According to DFT (r2SCAN), AuEuP (P6₃/mmc, No. 194) has a calculated band gap of 0.0 eV.
At the r2SCAN+rVV10 level, CrFO (P4₂/mmc, No. 131) shows a calculated band gap of 2.1 eV.
According to DFT (PBE), BNTi (Cmcm, No. 63) has a calculated band gap of 0.0 eV.
According to hybrid DFT (HSE06), Br₇Nb₃S (P3m1, No. 156) has a calculated band gap of 1.6 eV.
At the hybrid DFT (HSE06) level, CrLa₂O₆ (Ccce, No. 68) shows a calculated band gap of 3.1 eV. Experimentally, CrLa2O6 (C2/c) has a band gap of 2.39 eV (powder, diffuse reflectance absorption edge).
According to HSEsol, BaGe₂S₅ (Cm, No. 8) has a calculated band gap of 2.6 eV.
At the r2SCAN+rVV10 level, Tl2InNbTe4 (I-42m) shows a calculated band gap of 1.0 eV.
At the hybrid DFT (HSE06) level, InAl4As5 (Cc) shows a calculated band gap of 2.3 eV.
According to hybrid DFT (HSE06), CsSrF3 (R-3c) has a calculated band gap of 8.5 eV.
According to hybrid DFT (HSE06), Ag₂La₂MgTe₅ (R3m, No. 160) has a calculated band gap of 1.6 eV.
At the HSEsol level, TlAuBr3 (I4/mmm) shows a calculated band gap of 0.7 eV.
At the HSEsol level, RbLiSe (P4/nmm) shows a calculated band gap of 3.3 eV.
At the r2SCAN+rVV10 level, PbBi2S4 (C2/m) shows a calculated band gap of 1.3 eV.
According to GW (G0W0@r2SCAN), double perovskite Cl₆Cs₂NaSc (Fm3̄m, No. 225) has a calculated band gap of 7.4 eV.
According to r2SCAN+rVV10, Al₂FeMn₅ (P4̄m2, No. 115) has a calculated band gap of 0.0 eV.
According to hybrid DFT (HSE06), Zn2SnSe4 (I-42m) has a calculated band gap of 2.1 eV.